Sc3Ru3Ge2Si (space group P-62m) was studied in DFT-LDA (remark: doubtful: it includes the strain energy of another functional's geometry), where its enthalpy of formation equals -0.92 eV per atom. Within DFT (PBEsol), ZrPS (space group P4/nmm) is found to have an electrical resistivity at 300 K of 31.6 micro-ohm cm. Within DFT (PBEsol), HfRuCoGa (space group F-43m) is found to have a lowest optical-branch frequency at the BZ center (negative for an imaginary mode) of 182.9 cm^-1. Within SevenNet-0 (machine-learned potential), InAl3P2Sb2 (space group Cm) (+2.25% shear strain between [010] and [001]) (remark: without LO-TO splitting) is found to have a top zone-centre optical mode of 366 cm^-1. Within DFT (PBEsol), ordered Mg<sub>0.5</sub>Cd<sub>0.5</sub>Mn<sub>2</sub>Te<sub>3</sub> (space group P3m1) (remark: not the ground state) is found to have a lowest optical-branch frequency at the BZ center (negative for an imaginary mode) of 18.26 cm^-1. Within DFT (PBEsol), Cs2Ti2O5 (space group C2/m) is found to have a Debye temperature Θ<sub>D</sub> from the average sound velocity of 324.8 K. Within DFT-LDA, BaSrCu2As2 (space group P-3m1) (on the lattice of BaSrPt2As2) is found to have a DOS near E<sub>F</sub> (about ±0.2 eV) of 0.218 states/eV per atom. Within HSE06 hybrid DFT, NaGeO<sub>6</sub>I (space group P312) (under biaxial strain of -3% in the (0001) plane, other dimensions fixed) is found to have a lowest optical-branch frequency at the BZ center (negative for an imaginary mode) of 167.7 cm^-1. SrCaPt<sub>3</sub>Zn (space group R3m) (+1.5% strain applied along the [1-100] axis) was studied in r2SCAN meta-GGA, where its cell length a equals 5.682 angstrom, its cell parameter along the c axis equals 12.51 angstrom, its density equals 11.20 g/cm³, its avg. NN distance r<sub>NN</sub> equals 2.783 angstrom, its minimum distance from Sr to its nearest neighbors equals 3.091 angstrom and its first-shell Sr bond distance (max.) equals 3.442 angstrom. Within r2SCAN meta-GGA, BaAuO<sub>2</sub> (space group C2/m) is found to have a Debye temperature Θ<sub>D</sub> from the average sound velocity of 225.9 K. Within rVV10, Ge<sub>3</sub>S<sub>5</sub>Se (space group Cm) is found to have a volume of 21.0 Å³/atom. Rb<sub>2</sub>AgAlBr<sub>6</sub> (space group Fm-3m) was studied in rSCAN (remark: doubtful: it includes the strain energy of another functional's geometry), where its enthalpy of formation equals -1.50 eV per atom. Within r2SCAN+D3(BJ), ordered ZnS<sub>0.4</sub>Se<sub>0.4</sub>Te<sub>0.2</sub> (space group R3m) is found to have an electron effective mass m* of 0.16 mₑ. Within r2SCAN meta-GGA, La3Te2S (space group P-3m1) is found to have a calculated electronic band gap of 0.00 eV. ordered Na<sub>0.5</sub>Li<sub>1.5</sub>SrS<sub>2</sub> (space group Cm) was studied in DFT (PBEsol), where its volume equals 21.0 Å³/atom. In the lab, BaZrN2 (P4/nmm) shows a smallest direct gap of 1.99 eV (298 K, diffuse reflectance). Within HSE06 hybrid DFT, BaZrN<sub>2</sub> (space group P4/nmm) is found to have a calculated minimum direct band gap of 2.095 eV. orthorhombic Pb<sub>2</sub>AcNaSe<sub>3</sub>S (space group Immm) was studied in DFT (PBEsol), where its electron effective mass m* equals 0.13 mₑ. MgAg<sub>4</sub>Sn (space group F-43m) was studied in MACE-MPA-0 (machine-learned potential), where its volume equals 20.5 Å³/atom. Rb<sub>2</sub>CdF<sub>4</sub> (space group I4/mmm) (-0.8% equibiaxial strain in (001)) was studied in r2SCAN meta-GGA, where its static ε<sub>r</sub> equals 9.6. Within HSE06 hybrid DFT, Rb<sub>2</sub>AuCuTe<sub>2</sub> (space group C2/m) (remark: without LO-TO splitting) is found to have a top zone-centre optical mode of 260 cm^-1. Within DFT (PBEsol), RuPdNi<sub>2</sub>Si<sub>8</sub> (space group P4/mmm) is found to have a lowest optical-branch frequency at the BZ center (negative for an imaginary mode) of 116.9 cm^-1, a phonon-limited basal-plane resistivity at 300 K of 16.30 micro-ohm cm, a ρ<sub>c</sub> (phonon-limited, 300 K) of 20.07 micro-ohm cm, an electron-phonon coupling constant λ of 0.307 and an average distance an electron travels between collisions at 300 K of 12.10 nm. Within HSE06 hybrid DFT, AuCrO<sub>2</sub> (space group P6<sub>3</sub>/mmc) (remark: not the ground state) is found to have a density of 9.711 g/cm³, an avg. NN distance r<sub>NN</sub> of 2.013 angstrom, a cell length a of 3.026 angstrom, a cell parameter along the c axis of 12.12 angstrom and an average distance from the Cr site to its 6 nearest neighbors of 1.996 angstrom. Experimentally, unstrained HfSe3 (P21/m) has a band gap of 1.02 eV. Within HISS, HfSe<sub>3</sub> (space group P2<sub>1</sub>/m) (-1.5% strain applied along the [010] axis) is found to have a calculated electronic band gap of 1.14 eV. Within WC, ZnPt<sub>2</sub>Si<sub>2</sub> (space group C2/m) is found to have an enthalpy of formation of -0.52 eV per atom. Within r2SCAN+D3(BJ), MgH<sub>4</sub>O<sub>2</sub>Cl<sub>2</sub> (space group C2/m) is found to have a calculated electronic band gap of 6.19 eV. Experiment gives IrSi (Pnma) a = 5.558, b = 3.211, c = 6.273 Å (diffraction, on the paper's own axes) and a density of 13.065 g/cm³ (X-ray). Within r2SCAN meta-GGA, MnP-type IrSi is found to have a cell length a of 5.545 angstrom, a cell length b of 3.269 angstrom, a cell parameter along the c axis of 6.262 angstrom, a density of 12.89 g/cm³ and an avg. NN distance r<sub>NN</sub> of 2.409 angstrom. Within HSE06 hybrid DFT, Ti<sub>2</sub>Ag<sub>3</sub> (space group C2/m) (remark: without LO-TO splitting) is found to have a top zone-centre optical mode of 223 cm^-1. Within optB86b-vdW, Pb<sub>4</sub>CdS<sub>3</sub>Se<sub>2</sub> (space group I4mm) (remark: doubtful: the gap is so narrow that the bands may be crossed or inverted) is found to have a calculated minimum direct band gap of 0.510 eV. Within r2SCAN meta-GGA, Sr<sub>2</sub>AuAl<sub>7</sub> (space group P-4m2) is found to have a cell length a of 4.362 angstrom, a cell parameter along the c axis of 11.41 angstrom, a density of 4.290 g/cm³ and an avg. NN distance r<sub>NN</sub> of 2.793 angstrom. RbTaSCl<sub>4</sub> (space group C2) (under biaxial strain of +2% in the (010) plane, other dimensions fixed) was studied in DFT (PBEsol), where its lowest optical-branch frequency at the BZ center (negative for an imaginary mode) equals 22.63 cm^-1, its average ε<sub>∞</sub> equals 3.619 and its static refractive index n(0) averaged over directions equals 1.902. Pt5Au (space group P4/mmm) (-2.4% biaxial strain in the (001) plane) was studied in SevenNet-0 (machine-learned potential), where its energy difference ΔE with respect to the unstrained lattice equals 8.278 meV/atom and its average of the two in-plane principal stresses (tension taken as positive) equals -3.708 GPa. BaCaAg2Zn2 (space group P-3m1) was studied in DFT (PBEsol), where its C33 equals 47.89 GPa, its C44 equals 12.02 GPa, its ν (Hill average) equals 0.352, its longitudinal sound speed in the polycrystalline material equals 3.201 km/s, its shear sound speed (polycrystalline) equals 1.531 km/s and its Debye temperature Θ<sub>D</sub> from the average sound velocity equals 176.9 K.